| compound | symmetry | system | experiment | method | remark | top zone-centre optical mode [1/cm] |
|---|---|---|---|---|---|---|
| rutile tin(IV) oxide | - | biaxial ε∥ = -2%, (110) plane | unstrained SnO2 (rutile, P42/mnm): highest zone-centre phonon 782 cm⁻¹ (single crystal, B2g) | r2SCAN | without LO-TO splitting | 811 |
| GaSe | P-6m2 | - | highest zone-centre phonon 306 cm⁻¹ (Raman) | PBE+D3(BJ) | without LO-TO splitting | 303 |
| CsCl-type caesium iodide | Pm3̄m | - | highest zone-centre phonon 63.71 cm⁻¹ (measured phonon dispersion) | PBEsol | without LO-TO splitting | 58 |
| orthorhombic SnPb₃SSe₂Te | Pmm2 | - | - | PET-OMat-S (machine-learned potential) | without LO-TO splitting | 157 |
| zinc-blende indium monophosphide | F4̄3m | uniaxial strain ε = -2.25% along [110] | unstrained InP (zinc blende (B3), F-43m): highest zone-centre phonon 306.9 cm⁻¹ (confocal micro-Raman) | PBEsol | without LO-TO splitting | 301 |
| trigonal AgCuAl | P3m1 | pressurized to 9 GPa | - | PET-OMat-S (machine-learned potential) | without LO-TO splitting | 313 |
| B3P2As | I-4m2 | +1% uniaxial strain along [100], other dimensions held | - | r2SCAN | without LO-TO splitting | 785 |
| cubic Sc₃Tl | Pm3̄m | - | - | r2SCAN | without LO-TO splitting | 229 |
| tetragonal MoPt | P4/mmm | - | - | LDA | without LO-TO splitting | 193 |
| SnS | Pnma | -1.6% biaxial strain in the (010) plane | - | PBEsol | without LO-TO splitting | 281 |
| tungsten(IV) sulfide | - | free-standing 2D crystal, +1% in-plane biaxial strain | - | GFN1-xTB (tight binding) | without LO-TO splitting | 443 |
| trigonal ordered AlTe₀.₅Se₀.₂₅S₀.₂₅ | P3m1 | pressurized to 8 GPa | - | LDA | without LO-TO splitting | 504 |
| CuAu-I-type GaAs₀.₅Sb₀.₅ | - | biaxial ε∥ = +2.4%, (001) plane | - | PBEsol | without LO-TO splitting | 237 |
| orthorhombic LiCH₃S₃ | Pna2₁ | - | - | MACE-MPA-0+D3(BJ) (machine-learned potential) | without LO-TO splitting | 2924 |
| rhombohedral GaAlSe₃ | R3̄c | - | - | MACE-MPA-0 (machine-learned potential) | without LO-TO splitting | 265 |
| rhombohedral Co₃NiGeSi₃ | R3 | - | - | SevenNet-l3i5 (machine-learned potential) | without LO-TO splitting | 393 |
| orthorhombic InGa₂As₃ | Imm2 | uniaxial strain ε = +4.5% along [001] | - | PBEsol | without LO-TO splitting | 258 |
| tetragonal GaAl₂As₃ | I4̄m2 | +2% strain along the [001] axis, no transverse cell relaxation | - | PBEsol | without LO-TO splitting | 378 |
| wurtzite InN | P63mc | - | InN (F-43m): highest zone-centre phonon 457 cm⁻¹ (film, Raman scattering) | PBEsol | without LO-TO splitting | 560 |
| trigonal GeSi₂ | P3̄m1 | biaxial ε∥ = +1%, (0001) plane | - | PBEsol | without LO-TO splitting | 485 |
| B2 TaMo | - | - | - | PBE | without LO-TO splitting | 220 |
| trigonal InAlNSb | P3m1 | uniaxial strain ε = -2% along [0001] | - | LDA | without LO-TO splitting | 679 |
| tetragonal ThRh₂Si₂ | I4/mmm | +2.4% (100) biaxial strain, out-of-plane dimension fixed | - | r2SCAN | without LO-TO splitting | 343 |
| B1 aluminium nitride | - | - | AlN (F-43m): highest zone-centre phonon 646 cm⁻¹ (film, infrared spectroscopic ellipsometry) | LDA | without LO-TO splitting | 482 |